Formula; Symmetry; Case; Functional; Remark; Result; experiment
cubic Ag2MnSn intermetallic; No. 225; cell parameters taken from Ni2MnSn; GGA-PBEsol; -; "density of electronic states g(E) within roughly 0.2 eV on either side of the Fermi level 0.433 states/eV per atom; mean Fermi velocity ⟨v_F⟩ 5.812 10⁵ m/s; spin polarization near the Fermi level -38.74 %; maximum site-projected spin moment 3.249 μ_B"; -
monoclinic PtNiCu2 intermetallic; No. 12; under 4.5 GPa pressure; PET-OMat-S (machine-learned potential); -; volume 12.3 A^3/atom; -
rhombohedral ZnCl2 (zinc chloride); No. 166; -; GW (G0W0 from PBEsol); -; computed VBM–CBM gap 6.21 eV; -
Bi2LuAlO6; P4/mmm; -; GGA-PBEsol; -; "density 9.319 g/cm3; ⟨d_NN⟩ 2.086 Å; unit-cell parameter a 4.046 Å; cell length c 7.792 Å; avg. NN distance at the Lu site (6 neighbors) 2.058 Å"; -
MnFeCoPt; Amm2; -; GGA-PBE; -; "density of electronic states g(E) within roughly 0.2 eV on either side of the Fermi level 0.781 states/eV per atom; spin polarization near the Fermi level -51.75 %; maximum site-projected spin moment 3.440 μ_B"; -
rhombohedral titanium tantalum carbide TiTaC2; No. 166; +1% uniaxial strain parallel to [0001]; WC; -; "density of electronic states g(E) within roughly 0.2 eV on either side of the Fermi level 0.297 states/eV per atom; mean Fermi velocity ⟨v_F⟩ 6.801 10⁵ m/s"; -
monoclinic CO6Si2; No. 5; -; GW (G0W0 from PBE); -; computed E_g^dir 9.186 eV; -
trigonal CN2Ti3; No. 164; -; GGA-PBE; -; "density 5.192 g/cm3; ⟨d_NN⟩ 2.128 Å; unit-cell parameter a 3.026 Å; cell length c 7.408 Å; avg. NN distance at the Ti site (6 neighbors) 2.139 Å"; -
hexagonal Co2PdNi intermetallic; No. 187; -; LAK; -; "density of electronic states g(E) within roughly 0.2 eV on either side of the Fermi level 0.958 states/eV per atom; mean Fermi velocity ⟨v_F⟩ 3.379 10⁵ m/s; spin polarization near the Fermi level -73.98 %; maximum site-projected spin moment 2.067 μ_B"; -
ZnCr2O4; I41/amd; +2.25% biaxial strain in the (001) plane; GGA-PBE; -; net spin moment 0.00 μB/atom; -
2H-zinc selenide; -; biaxial ε_∥ = +3%, (0001) plane; GW (G0W0 from PBE); -; computed E_g^dir 2.157 eV; unstrained ZnSe (wurtzite, P63mc): band gap 2.8 eV
cubic LiCoSc2 intermetallic; No. 225; -; LDA; -; "elastic stiffness constant C44 21.37 GPa; VRH Poisson's ratio 0.354; v_L (polycrystal) 5.662 km s⁻¹; v_t (polycrystal) 2.690 km s⁻¹; Debye temperature derived from elastic moduli 363.4 K"; -
tetragonal strontium copper iron oxide Sr3CuFe2O6; No. 123; biaxial ε_∥ = -1.6%, (001) plane; GGA-PBEsol; doubtful; E_strain 5.870 meV per atom; -
YTaO4; Cmmm; -; GW (G0W0 from PBE); -; computed E_g^dir 4.277 eV; YTaO4 (C2/c): optical gap 5.0 eV (single crystal, absorption edge from Tauc plots of polarized transmittance)
perovskite CMgNi3; -; -; GGA-PBE; -; density of electronic states g(E) within roughly 0.2 eV on either side of the Fermi level 0.865 states/eV per atom; -
cubic Au (gold); No. 229; -; TPSS; -; volume 17.5 A^3/atom; Au (Fm-3m): volume 16.88 Å³/atom (293 K, diffraction)
SnSi3C4; Pmm2; -; GFN1-xTB (tight binding); doubtful; direction-averaged hole mass m_h (harmonic mean) 0.847 m_0; -
hexagonal BrCo2P; No. 187; biaxial ε_∥ = -1%, (0001) plane; GGA-PBE; -; volume 14.3 A^3/atom; -
cubic cobalt nickel silicide CoNi3Si8; No. 221; biaxial ε_∥ = -1.5%, (111) plane; GGA-PBE; doubtful; density of electronic states g(E) within roughly 0.4 eV on either side of the Fermi level 0.182 states/eV per atom; -
tetragonal barium lead tin oxide BaPbSn2O6; No. 123; +1% uniaxial strain parallel to [001]; SevenNet-0 (machine-learned potential); -; "E_strain 0.945 meV per atom; uniaxial normal stress (compression negative) 2.083 GPa"; -
Nb3Ir; Pm-3n; -; GGA-PBE; -; heat of formation -0.43 eV atom⁻¹; -
orthorhombic B3In2N4P; No. 44; -; GGA-PBE; -; "density 5.450 g/cm3; ⟨d_NN⟩ 1.853 Å; unit-cell parameter a 3.022 Å; cell length b 3.028 Å; cell length c 23.24 Å; avg. NN distance at the In site (4 neighbors) 2.127 Å"; -
cubic FePd (iron palladium); No. 221; -; GGA-PBE; not the ground state; net spin moment 1.72 μB/atom; FePd (alloy, Fm-3m): saturation moment per atom 1.685 μB (magnetic induction)
trigonal GaAlBi2 intermetallic; No. 156; -; SCAN; -; heat of formation 0.04 eV atom⁻¹; -
WC-type molybdenum mononitride; No. 187; biaxially strained by +2.4% in the (0001) plane, cell otherwise fixed; LDA; -; "density of electronic states g(E) within roughly 0.2 eV on either side of the Fermi level 0.558 states/eV per atom; mean Fermi velocity ⟨v_F⟩ 6.051 10⁵ m/s; E_strain 29.00 meV per atom; mean in-plane stress σ_∥ (positive = tensile) 18.84 GPa"; -
tetragonal AgCu2Al3 intermetallic; No. 123; -; revPBE; doubtful: it includes the strain energy of another functional's geometry; heat of formation -0.08 eV atom⁻¹; -
Bi2OTeCl2; P-4m2; -; GGA-PBEsol; -; lowest optical phonon frequency at Γ (imaginary shown as negative) -103.8 1/cm; -
tetragonal La2O6SiZn; No. 123; -; HSEsol; -; computed VBM–CBM gap 2.13 eV; -
BiGeSbTe4; -; 2D form; HSE; doubtful: the step to a band edge, which was taken from another method's bands, may not hold here; ionisation energy 5.34 eV; -
rhombohedral scandium indium gallium nitride Sc2InGa2N5; No. 166; biaxial ε_∥ = +2.25%, (0001) plane; LAK; -; computed VBM–CBM gap 1.63 eV; -
MnB2; P6/mmm; at 15 GPa; LDA; -; net spin moment 0.00 μB/atom; MnB2 (AlB2 type, P6/mmm) at ambient pressure: saturation moment per atom 0.0833 μB (bulk magnetic measurements)
pyrochlore indium disilicate; -; under 6 GPa pressure; GGA-PBEsol; -; "unit-cell parameter a 9.382 Å; density 6.399 g/cm3; ⟨d_NN⟩ 1.855 Å"; "In2Si2O7 (C2/m) at ambient pressure: density 5112 kg/m³, or 5.112 g/cm³; In2Si2O7 (Fd-3m) at ambient pressure: a = 9.413 Å (powder, X-ray diffraction)"